the lanthanum aluminum silicide LaAlSi in No. 187 (cell parameters taken from SrAlSi) was studied in r2SCAN, where its mean Fermi velocity equals 4.412 10⁵ m/s, its Drude plasma energy (mean over directions) equals 2.828 eV, its Drude plasma energy (in the basal plane) equals 2.946 eV, its Drude plasma energy (along c) equals 2.575 eV, its resistivity times mean free path, ρλ (mean over directions) equals 35.17 10⁻¹⁶ Ω m² and its resistivity times mean free path, ρλ (in the basal plane) equals 33.10 10⁻¹⁶ Ω m². In experiments on unstrained LaAlSi (I41md), the plasma energy is 1.49 eV (single crystal, 295 K, infrared reflectivity).